Simulation summary

With PBEsol, we obtain for CeNiAs (cerium nickel arsenide) (P6₃/mmc) a cell volume per atom of 18.5 A^3/atom.
Measurements on Sr2ZnN2 (I4/mmm) find a volume of 19.24 Å³/atom (diffraction). With MACE-MPA-0 (machine-learned potential), we obtain for Sr₂ZnN₂ (strontium zinc nitride) (I4/mmm) a cell volume per atom of 19.4 A^3/atom.
With PBEsol, we obtain for Al₆PSb₂As₃ (Pm) a cell volume per atom of 24.5 A^3/atom.
With PBE, we obtain for Si2CGe (P3m1) a cell volume per atom of 15.6 A^3/atom.
Calculations on the Co-Ni-Cu compound CoNiCu₂ (Pmmm) with MACE-MPA-0 (machine-learned potential) yield a cell volume per atom of 11.5 A^3/atom.
Experimentally, Co (P63/mmc) has a volume of 11.07 Å³/atom (diffraction). Calculations on hcp cobalt (P6₃/mmc) with r2SCAN yield a cell volume per atom of 10.6 A^3/atom.
With PBEsol, we obtain for Si4C3Ge (Cm) a cell volume per atom of 12.6 A^3/atom.
Experimentally, YVO4 (I41/amd) has a volume of 13.28 Å³/atom (diffraction). Calculations on scheelite-type yttrium orthovanadate with PBE yield a cell volume per atom of 12.1 A^3/atom.